DFT-LDA gives AsP in P-3m1 (remark: doubtful: it relaxed to a cell whose proportions differ from the given one's by over 8%) a mean atomic volume of 20.3 A^3/atom.
GGA-PBEsol predicts that orthorhombic BaNi2P4 has a mean atomic volume of 17.2 A^3/atom.
SCAN gives ordered MgSe0.5Te0.5 in P3m1 a mean atomic volume of 29.6 A^3/atom.
PET-MAD-S 1.6 (machine-learned potential) gives KClF in I4/mmm a mean atomic volume of 21.9 A^3/atom.
r²SCAN predicts that IrSbTe in Pmn21 has a mean atomic volume of 23.2 A^3/atom.
HSE gives CoNiAg4 in P4/mmm (remark: doubtful) a mean atomic volume of 16.1 A^3/atom.
r²SCAN gives TiTa3 in Cmcm a mean atomic volume of 17.8 A^3/atom.
mBEEF gives Sc2ZrIn in P4/mmm (-2% (001) biaxial strain) a mean atomic volume of 22.8 A^3/atom.
r²SCAN gives Cu2CdSnTe4 in I-42m a mean atomic volume of 30.2 A^3/atom.
GGA-PBEsol predicts that SrSe (strontium selenide) in R3m has a mean atomic volume of 30.1 A^3/atom. In the lab, SrSe (Fm-3m) shows a volume of 30.23 Å³/atom (diffraction).
r2SCAN0 predicts that CdZnSn2As4 in I-4 (at 4.5 GPa) has a mean atomic volume of 24.7 A^3/atom.
PET-MAD-S 1.6 (machine-learned potential) predicts that NaYIn2Br6 in R3 has a mean atomic volume of 34.7 A^3/atom.
r²SCAN predicts that Mg2BeS3 in Cc has a mean atomic volume of 19.6 A^3/atom.
GGA-PBEsol predicts that In4HgSeTe2 in P2/m (pressurized to 2 GPa) has a mean atomic volume of 26.2 A^3/atom.
r²SCAN predicts that AlAs (aluminum arsenide) (+0.75% (001) biaxial strain) has a mean atomic volume of 23.0 A^3/atom. As measured, unstrained AlAs (F-43m) has a volume of 22.67 Å³/atom (diffraction).
rev-vdW-DF2 predicts that BaSrIn in F-43m has a mean atomic volume of 46.6 A^3/atom.
OFR2 gives ScTi3N4 in Pm-3m a mean atomic volume of 9.8 A^3/atom.
r²SCAN predicts that WPt2Cu in P4/mmm (-1.5% biaxial strain in the (100) plane) has a mean atomic volume of 14.1 A^3/atom.
CHGNet 0.3.0+D3(BJ) (machine-learned potential) predicts that ordered Sn0.5Si0.5O2 in I-4 has a mean atomic volume of 17.7 A^3/atom.
HSE gives Hf3Si2 in P4/mbm (-2% (110) biaxial strain) a mean atomic volume of 17.6 A^3/atom.
vdW-DF-cx gives Lu2RhNi3 in R-3m a mean atomic volume of 14.9 A^3/atom.
r²SCAN predicts that SrCaZnTeO6 in Cm has a mean atomic volume of 12.2 A^3/atom.
DFT-LDA gives Zn6S3Se2Te in P3m1 (-0.75% biaxial strain in the (0001) plane) a mean atomic volume of 20.9 A^3/atom.
HSE gives NaScIn2Cl6 in R3 a mean atomic volume of 28.3 A^3/atom.
GGA-PBEsol predicts that RbLiZnF6 in P312 has a mean atomic volume of 15.5 A^3/atom.
r²SCAN predicts that LiHgBiF6 in P3 has a mean atomic volume of 12.2 A^3/atom.
GGA-PBEsol gives YCuZn in C2/m a mean atomic volume of 18.0 A^3/atom.
HSE06+D3 predicts that H2AlI5 in P1 has a mean atomic volume of 39.0 A^3/atom.
GGA-PBEsol gives Ti3RuCN3 in R3m a mean atomic volume of 9.7 A^3/atom.
r²SCAN predicts that CdPbO3 in R-3 has a mean atomic volume of 14.0 A^3/atom.
HSE gives HfRh in P21/m (remark: doubtful) a mean atomic volume of 17.5 A^3/atom. In the lab, HfRh (Pm-3m) shows a volume of 16.80 Å³/atom (diffraction).
HSE gives CdHg2MgTe4 in I-4 a mean atomic volume of 34.9 A^3/atom.